DFT results

Within PBE, CoNiO2 (Fd-3m, no. 227) (remark: doubtful) is found to have a V/N of 8.9 Å³/atom.
Sc2GaAlN4 (P3m1, no. 156) (-2% biaxial strain in the (0001) plane) was studied in PBEsol, where its (0001) out-of-plane strain equals 2.050 %.
Within r2SCAN, open-framework silicon (Si24) (Cmcm, no. 63) is found to have a calculated energy gap of 0.70 eV. As measured, it has a band gap of 1.29 eV (powder, optical absorption edge).
Within SevenNet-0 (machine-learned potential), PbCdS2 (I4/mcm, no. 140) (at 1.5 GPa) is found to have a V/N of 22.8 Å³/atom.
SrMgSe2 (R-3m) (-0.75% biaxial strain in the (0001) plane) was studied in GLLB-SC, where its calculated energy gap equals 4.27 eV.
Within HSE06, tantalum nitride (P63mc, no. 186) is found to have a calculated energy gap of 0.00 eV. Experimentally, TaN (ε, hexagonal B35) has a band gap of 0 eV (a metal, no gap).
Ge3Hf3N8 (P-6) was studied in PET-OMat-S (machine-learned potential), where its V/N equals 14.9 Å³/atom.
Within PBEsol, InGaO3 (R3c) (+3% uniaxial strain along [0001]) (remark: doubtful) is found to have a directionally averaged hole effective mass (harmonic mean) of 1.446 m₀.
Within PBE, PbCo2CO (Fmmm, no. 69) is found to have a total magnetic moment per atom of 0.04 μB per atom.
Within LDA, ordered Sn0.5Si0.5C (P63mc, no. 186) (-1.5% uniaxial strain along [11-20]) is found to have an effective mass of electrons of 0.36 m₀.
Within SevenNet-0 (machine-learned potential), BaPb3Al2Bi2O12 (I4mm) is found to have a lowest zone-centre optic mode frequency (negative when imaginary) of -134.1 cm^-1.
Within LDA, a sheet of CdTeMoO6 (+1.5% biaxial strain in its plane) is found to have a calculated minimum direct energy gap of 3.401 eV.
Within PW91, La4Sb3 (I-43d) (-2.4% uniaxial strain along [111]) is found to have an electronic density of states near the Fermi level (within about 0.4 eV) of 0.883 states/eV per atom.
antimony trisulfide (R-3m, no. 166) (-2.4% biaxial strain in the (0001) plane) was studied in HSE06, where its calculated energy gap equals 0.61 eV. In the lab, unstrained Sb2S3 (orthorhombic, Pnma) shows a band gap of 1.72 eV (298 K, direct).
Within rev-vdW-DF2, LaAlPb (I41md) is found to have a V/N of 28.5 Å³/atom.
Within LDA, sulfur (Pm-3m, no. 221) (remark: doubtful) is found to have a polycrystalline longitudinal sound velocity of 6.249 km/s, a shear sound speed (polycrystalline) of 2.435 km/s and a θ_D^el of 324.5 K. Experimentally, S (orthorhombic, Fddd) has a Debye temperature of 165 K (0 to 10 K, calorimetric).